According to PBE+D3(BJ), VSn2Se6 (P-3m1, No. 164) has a net magnetization of 0.13 μB per atom.
According to DFT (r2SCAN), AuFeOS (Cmme) (on the lattice of AuFeOSe) has a net magnetization of 0.00 μB per atom.
At the rev-vdW-DF2 level, WV3Se6Te2 (P3m1) shows a net magnetization of 0.21 μB per atom.
According to PBE0, MnO (R-3m) has a net magnetization of 0.00 μB per atom.
At the LAK level, Co (Fm-3m) shows a net magnetization of 1.89 μB per atom. When it is measured, the saturation moment per atom is 1.7 μB (fcc, bulk phase value).
According to WC, Hf2CoNi3Si4 (C222, No. 21) has a net magnetization of 0.08 μB per atom.
At the DFT (r2SCAN) level, V3NO7 (R3m) shows a net magnetization of 0.55 μB per atom.
At the HSEsol level, MgCd2CoO4 (Cm) (-4.5% uniaxial strain along [001]) shows a net magnetization of 0.00 μB per atom.
At the RPBE level, Fe5Co4Ni (P4/mmm, No. 123) shows a net magnetization of 2.16 μB per atom. Measurements on Fe5Co4Ni (alloy, Im-3m) find a saturation moment per atom of 2.126 μB (300 K, VSM saturation at room temperature).
According to revPBE, CoInNi (P3m1, No. 156) (in the CoAgNi lattice) has a net magnetization of 0.00 μB per atom.
According to DFT (PBE), CoAg (Pm-3m, No. 221) has a net magnetization of 0.87 μB per atom.
According to RPBE, FeCuZnAl (P4mm, No. 99) (at p = 8 GPa) has a net magnetization of 0.52 μB per atom.
According to PBE+U, Gd3Pt2Ga5Ge4 (Immm) has a net magnetization of 0.00 μB per atom.
At the DFT (r2SCAN) level, cubic SrRuO3 (Pm-3m) (at 2.5 GPa) shows a net magnetization of 0.42 μB per atom. When SrRuO3 (Pnma) at ambient pressure is measured, the saturation moment per atom is 0.32 μB.
According to DFT-LDA, FeCoNi (P3m1, No. 156) (biaxial ε_∥ = +1%, (0001) plane) has a net magnetization of 1.57 μB per atom. As measured, unstrained Fe0.3333Co0.3333Ni0.3333 (alloy, Fm-3m) has a saturation moment per atom of 1.7 μB (5 K, SQUID magnetometry).
According to DFT (PBEsol), ZrMoCo6 (Pmm2, No. 25) has a net magnetization of 0.46 μB per atom.
At the PBE+U level, GdMoO4Br (P-1) shows a net magnetization of 1.00 μB per atom.
At the DFT (PBEsol) level, MnFeCoNi9 (Amm2) shows a net magnetization of 1.11 μB per atom.
At the DFT (PBEsol) level, MnMoN2 (P-6m2, No. 187) (at p = 3 GPa) shows a net magnetization of 0.00 μB per atom.
At the DFT (PBE) level, CoRh (P4/mmm, No. 123) (at p = 3 GPa) shows a net magnetization of 0.94 μB per atom.
According to DFT (PBEsol), LuLaRu6Sn4 (P6/mmm, No. 191) (at p = 3 GPa) has a net magnetization of 0.10 μB per atom.
According to BLYP, FeRhPd2 (Fm-3m) has a net magnetization of 0.99 μB per atom.
At the DFT (PBE) level, BiFeO3 (R3m) shows a net magnetization of 0.00 μB per atom. Measurements on BiFeO3 (perovskite) find a saturation moment per atom of 0.01 μB (in a saturating field, 5 K, weak ferromagnetism of canted antiferromagnet, epitaxial film, SQUID magnetometry).
According to DFT (PBEsol), LaCrTeO6 (P-31c) (+2.25% uniaxial strain along [11-20], other dimensions held) has a net magnetization of 0.33 μB per atom.
At the PBE+U level, Cs2CrMnF10 (Pmc2_1, No. 26) shows a net magnetization of 0.00 μB per atom.
At the HSE03 level, PbFe2SnO6 (R3) shows a net magnetization of 0.00 μB per atom.
At the DFT-LDA level, ilmenite-type MnSnO3 (R-3) (-1.5% biaxial strain in the (0001) plane) shows a net magnetization of 0.00 μB per atom.
At the DFT-LDA level, Pb2SbVO6 (Amm2, No. 38) (uniaxial strain ∥ [010]: +2%) shows a net magnetization of 0.14 μB per atom.
According to DFT (PBEsol), Ti3Co3Ge2Si (P-62m, No. 189) (biaxial ε_∥ = -1%, (0001) plane) has a net magnetization of 0.00 μB per atom.
According to DFT-LDA, MnFePtNi (Cmmm) has a net magnetization of 1.53 μB per atom.
At the revPBE level, Pd2Co3 (R-3m, No. 166) shows a net magnetization of 1.21 μB per atom.
According to DFT-LDA, WCo3PtNi3 (P-4m2, No. 115) has a net magnetization of 0.37 μB per atom.